Calculated properties

TlRuCrO6 in P312, No. 149 by SOGGA (remark: doubtful) => D(E) averaged from about 0.2 eV below to about 0.2 eV above E_F 0.744 states/eV per atom, spin polarization near E_F 7.81 %, maximum site-projected spin moment 1.608 Bohr magnetons
USn in R-3m, No. 166, +2.4% uniaxial strain along [0001] by SOGGA (remark: doubtful) => energy relative to the unstrained structure 7.737 meV per atom
C17H10FN3O2 in P-1, No. 2, at 3 GPa by PET-OMat-S+D3(BJ) (machine-learned potential) => atomic volume 8.5 A^3/atom; vs measured: C17H10FN3O2 (P-1) at ambient pressure: volume = 10.26 Å³/atom (293 K, diffraction)
HoNiBi in F-43m by DFT (PBEsol) => atomic volume 21.8 A^3/atom